We ran PBE on Ruddlesden–Popper Sr₃Ru₂O₇ (I4/mmm) (remark: doubtful: it includes the strain energy of another functional's geometry) and found that its enthalpy of formation is -1.95 eV atom⁻¹.
We ran PBEsol on monoclinic InGaO₃ (C2/m) (+0.8% biaxial strain in the (001) plane) and found that its volume is 12.5 Å³ per atom. In experiments on unstrained InGaO3 (P63/mmc), the volume is 11.42 Å³/atom (diffraction).
We ran PBEsol on ScNbO₄ (P4̄m2) (remark: doubtful) and found that its electron effective mass is 0.60 m₀.
When chalcopyrite BeGeP₂ (-3% uniaxial strain along [001]) is calculated with PBEsol (remark: without LO-TO splitting), the highest phonon wavenumber at q = 0 (without LO–TO splitting) is 626 1/cm.
When InB₅N₆ (P6̄m2) is calculated with PET-OMAD-S (machine-learned potential) (remark: doubtful: it includes the strain energy of another functional's geometry), the enthalpy of formation is 0.37 eV atom⁻¹.
When delta-NbN is calculated with PET-MAD-S 1.6 (machine-learned potential), the energy per atom referenced to the WC-type structure is 237.8 meV atom⁻¹.
We ran PET-OMat-S (machine-learned potential) on ordered In₀.₅Al₀.₅P₀.₇₅Sb₀.₂₅ (Amm2) and found that its volume is 25.6 Å³ per atom.
We ran LDA on lautite (CuAsS) and found that its density of states N(E) averaged over approximately E_F ± 0.4 eV is 0.105 states/eV per atom.